First-principles data

## Na₂TlBi (space group Fm3̄m)
r2SCAN+rVV10 results
total (electronic + ionic) dielectric constant: 221.1

## Cs₃SbO₃ (space group P2₁3)
DD-r2SCANH with spin-orbit coupling results
computed bandgap energy: 5.52 eV

## CaPtCd (space group P6̄2m)
DFT-r2SCAN results
phonon-limited resistivity at room temperature along the most conductive direction (r2SCAN): 9.91 μΩ·cm
ratio of the largest to the smallest principal resistivity calculated with r2SCAN: 1.37
ρ_ph(77 K) from Ziman's formula with r2SCAN: 2.14 μΩ·cm
r2SCAN phonon-limited TCR at room temperature: 0.35 % per K
Drude relaxation time at room temperature: 22.1 fs
plasma energy ħω_p (r2SCAN): 4.51 eV

## Ba₂ThMn₂As₄ (space group C2/m)
DFT-HSE06 results
computed smallest valence-to-conduction band separation at the same k-point: 1.01 eV

## Tb2ZnGa3 (space group P3m1)
a learned potential, Reuss's bound at 300 K, on a structure that the potential relaxed and DFT didn't results
Reuss bulk modulus at room temperature from a machine-learning interatomic potential: 74.1 GPa

## hydrogen chloride (HCl) (space group P6₃/m)
a learned potential, harmonic, on a structure that the potential relaxed and DFT didn't results
minimum optical mode frequency at Γ from a machine-learning force field (MLFF, imaginary modes negative): 38 cm-1
maximum phonon frequency at Γ from a machine-learned interatomic potential (no NAC): 2904 cm-1
lowest phonon frequency at cell-doubling wavevectors from a machine-learning potential (negative if imaginary): -58 cm-1
most negative phonon frequency (MLIP, 0 if no imaginary modes): -122 cm-1
highest phonon frequency from a machine-learned interatomic potential: 2917 cm-1
measured: HCl (Cmc21): highest zone-centre phonon = 2748 cm⁻¹ (77 K, vibrational spectroscopy)

## Zr₂B₂S (space group P6̄m2)
phonons alone in PBEsol, at 300 K results
electron mean free path λ (300 K): 26.1 nm

## LiCaSb (space group Pnma)
r2SCAN, averaged at 300 K results
mean hole effective mass m_h*: 0.29 m_0

## NaCaIBr2 (space group Cmcm)
r2SCAN+rVV10 results
density: 3.71 g/cc
cohesive energy per atom: 3.49 eV/atom

## BiSnTe₄ (space group P3̄m1)
r2SCAN+rVV10 results
average volume per atom: 33.7 Å3/atom

## TeSe₂ (space group P3̄m1)
optB86b-vdW results
average volume per atom: 26.9 Å3/atom

## platinum cobalt oxide (CoPtO₂) (space group R3̄m)
r2SCAN+rVV10 results
density: 11.72 g/cc
energy above the lowest-energy combination of other phases: -124 meV per atom
cohesive energy per atom: 5.32 eV/atom
total density of states (TDOS) at E_F: 0.10 per eV per atom